Formula & Symmetry & System & experimental value & Method & V/N [Å³ per atom] \\
\hline
rock-salt OZn & - & -1.5% uniaxial strain along [001] & unstrained OZn (P63mc): volume 11.90 Å³/atom (293 K, diffraction) & rigid-ion Morse (force field) & 9 \\
AsAuS$_{4}$ & C2/c, #15 & - & - & SevenNet-l3i5 (machine-learned potential) & 26 \\
Bi$_{2}$PbSe$_{2}$Te$_{2}$ & P2/m, #10 & -1.5% uniaxial strain along [100] & - & GFN1-xTB (tight binding) & 28 \\
CH$_{6}$N$_{4}$O$_{4}$ & P2$_{1}$/c, #14 & at 8 GPa & CH6N4O4 (P21/c) at ambient pressure: volume 9.09 Å³/atom (296 K, diffraction) & r²SCAN+D3(BJ) & 7 \\